According to DFT (PBE), the (010) surface plane of monoclinic ordered In0.4Ga0.2Al0.4As (No. 8) (6.3 Å film) has a mean nearest-neighbor separation of 2.511 Å, a height difference between the highest and lowest nuclei in the film of 4.865 Å and a shortest interatomic distance of 2.444 Å.
At the LAK level, monoclinic MnSe2O6 (No. 14) shows a maximum local spin moment of 2.889 Bohr magnetons.
According to DFT (PBE), the (110) surface plane of tetragonal RuNiAl2 (No. 123) (6.4 Å film) has a work function Φ of 4.8 eV.
At the PET-OMat-S (machine-learned potential) level, the (110) surface plane of alpha-stannous sulfide (No. 62) (3.8 Å film) shows a surface energy γ of 0.2 J m-2.
At the r2SCAN+rVV10 level, Mg2Ir5CoB2 (P4/mbm) (remark: doubtful: it includes the strain energy of another functional's geometry) shows a ΔHf of -0.4 eV/atom.
According to AM05, hexagonal dinickel silicide (Ni2Si) (No. 189) has a V/N of 11 Å³/atom. Measurements on Ni2Si (P63/mmc) find a volume of 10.51 Å³/atom (diffraction).
At the DFT (PBE) level, orthorhombic RhIr3O8 (No. 65) shows a density of states within about 0.4 eV of the Fermi energy of 0.477 states/eV per atom.
According to DFT (r2SCAN), tetragonal Ga4Bi3Sb (No. 107) has a density of states within about 0.4 eV of the Fermi energy of 0.306 states/eV per atom.
At the DFT (PBEsol) level, the (11-20) surface plane of trigonal ordered HgS0.5Se0.5 (No. 156) (8.5 Å film) shows a surface energy γ of 0.2 J m-2.
At the DFT (r2SCAN) level, trigonal Cs2RbSn3I9 (No. 164) shows a V/N of 48 Å³/atom.
According to DFT (PBE), the (110) surface of MoC (F-43m) (8.2 Å film) has a density of states within about 0.2 eV of the Fermi energy of 0.601 states/eV per atom.
According to PET-MAD-S 1.6 (machine-learned potential), monoclinic Sc2AlN3 (No. 12) has a polycrystalline shear modulus in the Voigt-Reuss-Hill approximation of 171.1 GPa, a Hill Young's modulus EH of 402.8 GPa and a maximum phonon frequency at Γ (simulation cell) of 679.3 cm^-1.
At the DFT (r2SCAN) level, the (11-20) surface plane of hexagonal Au2AgPd (No. 187) (5.8 Å film) shows a work function Φ of 4.7 eV.
According to r2SCAN+D3(BJ), gallium incorporated on the silicon sublattice (site 5 of 5) in monoclinic ordered TiSi0.875Ge0.125 (No. 10) (1 in 14) has a density of states within about 0.4 eV of the Fermi energy of 0.530 states/eV per atom.
According to HSE06+D3(BJ), monoclinic In9Al2GaAs12 (No. 8) has a computed band-gap energy of 0.5 eV.
At the AM05 level, half-Heusler HfPtGe (F-43m) shows an average electron effective mass of 1.00 m0.
At the DFT (PBEsol) level, the (010) surface plane of monoclinic GeSi2N4 (No. 11) (5.9 Å film) shows an electron affinity (EA) of 4.6 eV.
At the DFT (PBE) level, chalcopyrite CuAlSe2 (I-42d) shows a V/N of 22 Å³/atom. When it is measured, the volume is 21.54 Å³/atom (diffraction).
According to DFT (PBE), the (111) surface plane of Cu3Au-type TaIr3 (6.8 Å film) has a work function Φ of 5.2 eV.
According to DFT (PBEsol), a neutral N interstitial in Re2N (P63/mmc) (24-atom cell) has a maximum atomic displacement in the host lattice of 0.147 Å.
At the DFT (PBEsol) level, the (010) surface plane of monoclinic zirconium disulphide (ZrS2) (No. 14) (6.3 Å film) shows an electron affinity (EA) of 3.5 eV.
According to HSE06@PBE, the (110) surface plane of tetragonal Na4H3F (No. 123) (9.5 Å film) has a computed direct band gap of 4.318 eV.
According to SevenNet-0 (machine-learned potential), the (111) surface plane of L12 Pd3Fe (6.6 Å film) has a surface energy γ of 1.5 J m-2.
According to LAK, trigonal NbMoS2Se2 (No. 156) (remark: doubtful) has a density of states within about 0.4 eV of the Fermi energy of 0.365 states/eV per atom.